Calculations on W2S3Se (space group P-3m1) (+2.4% biaxial strain in the (0001) plane) with SevenNet-0+D3(BJ) (machine-learned potential) (remark: without LO-TO splitting) yield a top zone-centre optical mode of 393 cm^-1.
With GGA-PBEsol, we obtain for FeNiB (space group Cm) (remark: doubtful: it includes the strain energy of another functional's geometry) a heat of formation of -0.3 eV atom⁻¹.
With r2SCAN meta-GGA, we obtain for Cu2CdSnO4 (space group C2/m) a lattice constant a of 11.79 Å, a lattice constant b of 3.258 Å, a c-axis length of 5.923 Å, a volumetric mass density of 6.262 g/cm3, an avg. NN distance rNN of 1.918 Å and an interaxial angle β in the conventional cell of 100.3 degrees.
Calculations on PbCl2-type YbH2 (+2% uniaxial strain along [100], other dimensions held) with GGA-PBEsol yield an avg. NN distance rNN of 2.241 Å and a minimum first-shell coordination distance d_min of Yb of 2.180 Å.
Calculations on Hf2SiC (space group P4/mmm) with r2SCAN meta-GGA yield an elastic constant C33 of 354.3 GPa, an elastic constant C44 of 80.30 GPa, a polycrystalline Poisson's ratio ν (Hill average) of 0.231, a speed of sound (longitudinal, polycrystalline) of 5.375 km s⁻¹, a speed of sound (shear waves, polycrystal) of 3.178 km s⁻¹ and a θD from elastic constants of 418.0 K.
With MACE-MPA-0 (machine-learned potential), we obtain for WTaC2 (space group P4/mmm) a heat of formation of -0.2 eV atom⁻¹.
Calculations on InGa5N6 (space group Cm) (-0.5% biaxial strain in the (001) plane) with GFN1-xTB (tight binding) yield a volume of 14 Å3/atom.
With r2SCAN meta-GGA, we obtain for HfTiSnSiO8 (space group I-4m2) (at 4 GPa) an average electron effective mass of 2.46 m_e.
With r2SCAN meta-GGA, we obtain for HfNbTi2Si4 (space group Pmmm) (at 4 GPa) a maximum first-shell Nb–neighbour separation r_max of 2.968 Å and a change in cell volume of -2.919 %.
Calculations on VTaGe4 (space group Pmc21) (+1% uniaxial strain along [001]) with GGA-PBE yield a density of states within about 0.4 eV of the Fermi energy of 0.572 states/eV per atom.
With DFT-LDA, we obtain for cubic SrTiO3 (space group Pm-3m) (+2% uniaxial strain along [110], other dimensions held) an energy relative to the unstrained structure of 5.177 meV per atom and a σ (uniaxial, tension positive) of 7.082 GPa.
With r2SCAN meta-GGA, we obtain for In2PAs (space group Cm) an average electron effective mass of 0.03 m_e.
Calculations on Ruddlesden-Popper Sr2SnO4 (space group I4/mmm) (-0.5% biaxial strain in the (001) plane) with rigid-ion Morse (force field) yield an energy relative to the unstrained structure of 0.549 meV per atom and an average in-plane stress (σxx + σyy)/2 (tensile > 0) of -1.185 GPa.
Calculations on MgCdSSe (space group R3m) with DFT-LDA yield an arithmetic mean of the Voigt and Reuss shear moduli of 42.54 GPa, an aggregate Young's modulus Y (VRH) of 108.4 GPa, an elastic constant C11 of 137.0 GPa, an elastic constant C12 of 48.85 GPa and an elastic constant C13 of 55.22 GPa.
Calculations on ordered Sc0.5Ga0.5N (space group P3m1) (on the lattice of InGaN2) with SCAN (remark: doubtful) yield a hole eff. mass (directional harmonic avg.) of 0.855 m_e.
With HSE06@PBE, we obtain for ordered In0.5Ga0.5N (space group P3m1) a theoretical direct band gap of 1.092 eV. In the lab, In0.5Ga0.5N (alloy, wurtzite, P63mc) shows a band gap of 1.75 eV (film, 295 K, optical absorption).
Calculations on a two-dimensional (2D) nanosheet of HfSnS2Se2 (+2% uniaxial strain in its plane, at right angles to a shortest lattice vector, other dimensions held) with GGA-PBEsol yield an energy relative to the unstrained structure of 2.904 meV per atom and a 2D uniaxial stress σ (positive in tension) of 1.191 N/m.
Calculations on ZrTiS2Se2 (space group P3m1) (-1.5% biaxial strain in the (0001) plane) with MACE-MPA-0+D3(BJ) (machine-learned potential) yield an energy relative to the unstrained structure of 4.762 meV per atom and an average in-plane stress (σxx + σyy)/2 (tensile > 0) of -2.415 GPa.
Calculations on VC (space group Fm-3m) (on the lattice of TaC) with DFT-LDA yield a density of states within about 0.2 eV of the Fermi energy of 0.801 states/eV per atom, a mean Fermi velocity ⟨vF⟩ of 3.558 10⁵ m/s and a largest local magnetic moment (spin contribution) of 0.000 Bohr magnetons.
Calculations on Ag3Cu2NiSn2 (space group R3m) (at 4 GPa) with DFT-LDA yield a density of states within about 0.2 eV of the Fermi energy of 0.347 states/eV per atom.
With RPBE, we obtain for RbYCr2O6 (space group P4/mmm) (-3.6% uniaxial strain along [100], other dimensions held) a net magnetic moment μ of 0.4 Bohr magnetons per atom.
Calculations on InAlO3 (space group P63/mmc) with PBE+D3(BJ) yield a hole eff. mass (directional harmonic avg.) of 1.480 m_e.
Calculations on Ni2CuIn (space group Amm2) with GGA-PBEsol yield a volume of 13 Å3/atom.
With GGA-PBEsol, we obtain for cubic PtBi2 a volume of 25 Å3/atom. In experiments on it, the volume is 25.08 Å³/atom (diffraction).
Calculations on ZrMoCS (space group P-6m2) with DFT-LDA yield a density of states within about 0.4 eV of the Fermi energy of 0.527 states/eV per atom.
With PET-MAD-S 1.6 (machine-learned potential), we obtain for TaW3Ge2Si6 (space group Cm) a bulk elastic modulus of 180 GPa.
With PBE0@PBE, we obtain for Li2TaNbO6 (space group R-3) (+3.6% biaxial strain in the (0001) plane) a theoretical direct band gap of 5.256 eV.
Calculations on Fe9Pt2Ge (space group Cmmm) (-1.5% uniaxial strain along [100]) with GGA-PBE yield a lattice constant a of 5.138 Å, a lattice constant b of 15.70 Å, a c-axis length of 3.752 Å, a volumetric mass density of 10.59 g/cm3, an avg. NN distance rNN of 2.554 Å and a minimum first-shell coordination distance d_min of Pt of 2.569 Å.
Calculations on AgNa2N (space group P4/mmm) with PET-OMat-S (machine-learned potential) yield a bulk elastic modulus of 32 GPa.
Calculations on Cs2ZrF4Br2 (space group P4/mmm) (-1% uniaxial strain along [001]) with GGA-PBEsol yield a volume of 25 Å3/atom.
With rev-vdW-DF2, we obtain for W3O5S4 (space group Amm2) a theoretical energy gap of 0.2 eV.
Calculations on B3PAs2 (space group Imm2) (+0.8% biaxial strain in the (100) plane) with HSE06@PBE yield a theoretical direct band gap of 2.597 eV.